First-principles data

NiMn3Si4 (space group R3, #146); PBEsol+SOC; magnetic moment 0.13 μB/atom
Ni2Co4Ir (space group R3m, #160), biaxially strained by -2% in the (0001) plane; DFT (PBEsol); density of states within about 0.2 eV of the Fermi level 1.188 states/eV per atom; spin polarisation near the Fermi level -41.54 %; largest spin moment on one atom 1.655 μB; energy relative to the unstrained cell 17.28 meV/atom; mean in-plane stress, positive in tension -12.70 GPa
L12 NbRu3 (space group Pm-3m); MGGAC; density of states within about 0.2 eV of the Fermi level 1.068 states/eV per atom; mean Fermi velocity 5.111 10⁵ m/s
Sn4AuNi2 (space group R-3m, #166); PET-OMat-S (machine-learned potential); formation energy -0.22 eV/atom
In2SnTe (space group I-42d); SevenNet-l3i5 (machine-learned potential); volume 38.6 Å³/atom
RbCeS2 (space group R-3m), +4.5% shear strain between [11-20] and [0001]; DFT (PBEsol); largest spin moment on one atom 0.913 μB; energy relative to the unstrained cell 4.443 meV/atom; shear stress 1.110 GPa
UGeSe (space group I4/mmm, #139), [001] axis strained uniaxially by +1.5%; DFT-LDA; magnetic moment 0.60 μB/atom
arsenic selenide (As2Se3) (space group P-3m1, #164); r2SCAN0; calculated band gap 1.63 eV [experiment: As2Se3 (amorphous): optical gap = 1.77 eV]
AgNa2CsO2 (space group I4/mmm, #139); DFT-LDA; bulk modulus 50 GPa
Ga3Co4Ge (space group R-3m, #166); hybrid DFT (HSE06); density of states within about 0.2 eV of the Fermi level 0.293 states/eV per atom; spin polarisation near the Fermi level -10.15 %; largest spin moment on one atom 1.048 μB
InHgBa (space group C2/m, #12); PET-OMat-S (machine-learned potential) (remark: without LO-TO splitting); highest zone-center phonon 115 cm-1
Al2PtCo2IrMn2 (space group P-4m2, #115); DFT (PBEsol); magnetic moment 1.13 μB/atom
CsMg3CdAs3 (space group Pmm2); DFT (PBEsol); lowest optical phonon at the zone centre (negative if imaginary) 38.51 cm⁻¹
Zn2SrSb2 (space group P-3m1, #164), [1-100] axis strained uniaxially by +2.4%; r2SCAN+rVV10; calculated band gap 0.00 eV [experiment: unstrained Zn2SrSb2 (P-3m1): band gap = 0.27 eV (polycrystal, thermal gap from the Seebeck maximum)]
Hf5Si2N3 (space group R-3m, #166); PET-OMat-S (machine-learned potential); bulk modulus 178 GPa
HfZr6In (space group Amm2), +1.6% uniaxial strain along [001]; r2SCAN+SOC; density of states within about 0.4 eV of the Fermi level 1.167 states/eV per atom
BiPOS2 (space group P4/nmm, #129), under 3 GPa pressure; vdW-DF2; calculated band gap 0.38 eV
W6Mo (space group C2/m, #12), under 12 GPa pressure; DFT (r2SCAN); volume 15.4 Å³/atom
GaMnTaC (space group P-6m2, #187); PET-OMat-S (machine-learned potential); elastic constant C44 115.5 GPa; Poisson's ratio (Hill average) 0.245; longitudinal speed of sound in a polycrystal 5.311 km/s; transverse speed of sound in a polycrystal 3.088 km/s; elastic Debye temperature 435.6 K
platinum(II) sulfide (PtS) (space group P42/m, #84); PET-OMat-S (machine-learned potential); volume 17.5 Å³/atom [experiment: PtS (P42/mmc): volume = 18.36 Å³/atom (diffraction)]
beta-cristobalite SiO2 (space group I-42d), +6.75% shear strain between [100] and [001]; GLLB-SC (remark: doubtful); hole mass (harmonic mean over directions) 2.312 m_e
ordered YPt5Al1.5Ga0.5 (space group Amm2, #38); DFT (PBEsol); density of states within about 0.4 eV of the Fermi level 0.238 states/eV per atom
RhV3Ta2 (space group R-3m, #166); hybrid DFT (HSE06); bulk modulus 242 GPa
Nb15Co (space group Cmmm); SevenNet-0 (machine-learned potential); bulk modulus 177 GPa
Pd3Fe (space group I4/mmm, #139); DFT-LDA (remark: without LO-TO splitting); highest zone-center phonon 235 cm-1
C10H4Cl2N2S (space group P-1, #2), under 6 GPa pressure; PET-MAD-S 1.6+D3(BJ) (machine-learned potential); volume 10.0 Å³/atom [experiment: C10H4Cl2N2S (P-1) at ambient pressure: volume = 13.25 Å³/atom (299 K, diffraction)]
Co3Mn8Nb (space group P3m1, #156); DFT (PBEsol); bulk modulus 265 GPa
Co4ZnGa3 (space group P4/mmm); AM05; density of states within about 0.2 eV of the Fermi level 0.380 states/eV per atom
Pt6CrV (space group P4/mmm, #123); hybrid DFT (HSE06); elastic constant C13 175.1 GPa; elastic constant C33 330.2 GPa; elastic constant C44 106.8 GPa; largest spin moment on one atom 3.547 μB; Poisson's ratio (Hill average) 0.318; longitudinal speed of sound in a polycrystal 4.376 km/s
Sn2Ca4S3O5 (space group Pm, #6), biaxially strained by +1% in the (001) plane; PBE0-1/3; calculated smallest direct gap 3.174 eV
Pd2Nb (space group Immm, #71), [100] axis strained uniaxially by +3%; PBEsol+DMFT; largest lasting moment of a d shell in the paramagnet 0.137 μB; largest instantaneous moment of a d shell 1.773 μB; mass enhancement of the quasiparticles 1.130
Rh3NbB (space group Pm-3m, #221); rSCAN; density of states within about 0.2 eV of the Fermi level 1.243 states/eV per atom